According to r²SCAN, AgCdZr₂ (#99) has a net magnetic moment μ of 0.00 Bohr magnetons per atom.

At the r²SCAN level, RuSb3 (Im-3) (remark: the magnetic order is undecided) shows a net magnetic moment μ of 0.04 Bohr magnetons per atom.

According to r²SCAN, Ni₇Ta₃ (#2) has a V/N of 12.4 Å³/atom.

According to r²SCANh, Ca8Mg8SiO4(AsO4)7F8 (C2) has a calculated Eg of 1.85 eV.

According to HSEsol, Hg₈Mg₈Se₃₁TeZn₁₆ (#8) has a calculated Eg of 1.85 eV.

In the lab, BaS (NaCl type (B1), Fm-3m) shows a formation enthalpy of -440 kJ/mol (298 K). According to r²SCAN+rVV10, BaS (Pm-3m) has a formation energy per atom of -2.29 eV atom⁻¹.

According to HSE, Ba₂BiNdO₆ (#12) (remark: 4f levels left out) has a calculated Eg of 3.52 eV.

At the r²SCAN level, the CaF₈HfLi₂ (110) surface (#82) shows a surface energy per unit area of 0.65 J/m².

According to r²SCAN, Nb₄O₁₅Ra₅ (#164) has a calculated Eg of 3.19 eV.

At the r²SCAN+rVV10 level, CdC₂N₄H₈S₂Br₂ (#62) shows a modulus of rigidity of 8 GPa and an E of 21 GPa.

According to the study of a defect (r²SCAN, against HSE06's band edges), Zn in an interstitial position in GeO₄Si (#152) has a mid-gap defect formation energy in the most favourable chemical-potential limit of 1.38 eV and a midgap interstitial formation energy E_form relative to the elemental phase of 0.69 eV.

According to r²SCAN, AlIn₇P₈ (#216) has a formation energy per atom of -0.41 eV atom⁻¹.

According to r²SCAN, the (-121) surface of Be8PbSn7As12P4 (P1) (remark: may be polar) has a surface energy per unit area of 0.90 J/m².

At the r²SCAN level, ZrFe3Co3Ga6 (P-1) shows a modulus of rigidity of 77 GPa and an E of 194 GPa.

At the r²SCAN level, O₉Ta₂Zn₄ (#165) shows a formation energy per atom of -2.30 eV atom⁻¹.

At the r²SCAN level, the (11-1) surface of Y2O2(O2) (C2/m) shows a VBM depth below vacuum of 5.34 eV.

According to r²SCAN+rVV10, scheelite-type lanthanum orthoarsenate has a bulk modulus B of 143 GPa.

At the r²SCAN+rVV10 level, Rb2(N3)Br (P4/mbm) shows an ε_STH − ε_VBM of 1.05 eV and a self-trapping energy for holes of 0.43 eV.

At the r²SCAN level, the (100) surface of Ba2Pd5As3 (Ibam) (slab: large) shows an E_ads(O) from r2SCAN of -0.45 eV, a CO adsorption energy (r2SCAN) of -1.71 eV and a difference in adsorption energy (O minus CO) at the r2SCAN level of 1.259 eV.

At the r²SCAN+rVV10 level, the Ni₅Ta (131) surface (#65) (no spin) shows an electron work function of 5.07 eV.

At the r²SCAN+rVV10 level, Sc₅Se₄ (#87) shows a particle elongation (Gibbs–Wulff construction) of 1.45, a flatness of the minimum-surface-energy crystal shape of 1, a Wulff area ratio A_{hkl}/A_total for the dominant form of 57 %, an average surface energy of the equilibrium crystal shape of 0.759 J/m², an E_f of a 5 nm nanoparticle of -1.371 eV atom⁻¹ and a sphericity (Wulff construction) of 0.88.

According to r²SCAN+rVV10, F₆Li₂Tc (#136) (remark: the magnetic order is undecided) has a net magnetic moment μ of 0.00 Bohr magnetons per atom.

At the r²SCAN level, the (10-10) surface of Sc2BiSe (P-6m2) (remark: on the Bi side of (10−10), N next to Sc, H to Bi and Sc) shows an Ea(NH₃* dissociation, r2SCAN) of 0.79 eV, a TS energy for NH₃ bond scission calculated with the r2SCAN meta-GGA of -0.567 eV and an energy of dissociatively adsorbed NH₃ with adjacent fragments, using the r²SCAN functional of -1.50 eV.

At the r²SCAN level, Ir₇Sn (#225) shows a formation energy per atom of 0.01 eV atom⁻¹.

At the learned potential, on a structure that it relaxed and DFT didn't level, the AsMn₃ (010) surface (#63) (slab: large) shows an E_ads(O) from an ML potential on its own relaxed geometry without DFT relaxation of 1.34 eV.

At the r²SCAN level, BCoFe (#46) shows a maximum atomic magnetic moment μ_max of 2.51 Bohr magnetons, a saturation magnetisation μ_0M_s of 1.63 T, an abs(P(EF)) of 60 % and an E(lowest non-FM order) − E(FM) of 141 meV per magnetic atom.

At the r²SCAN level, the GeNa₂O₆Te (0001) surface (#163) shows a VBM depth below vacuum of 5.19 eV.

According to r²SCAN, Al₃Pd (#11) has a net magnetic moment μ of 0.00 Bohr magnetons per atom.

According to r²SCANh, In2GeSe (I-42d) has a calculated direct band gap of 0.61 eV, a calculated fundamental gap including spin–orbit effects of 0.52 eV, a density of 5.39 g/cc and an energy relative to competing phases of -7 meV per atom.

At the r²SCAN level, the (221) surface of FeSi (Pm-3m) (no spin) shows an electron work function of 4.68 eV.

According to r²SCAN, Dy3Cu2Ga3 (Cmcm) has a V/N of 19.8 Å³/atom.

When K2Mo6O24SrTh2 (P-1) is measured, the volume is 14.57 Å³/atom (293 K, diffraction). At the HSE level, K₂Mo₆O₂₄SrTh₂ (#2) shows a V/N of 14.3 Å³/atom.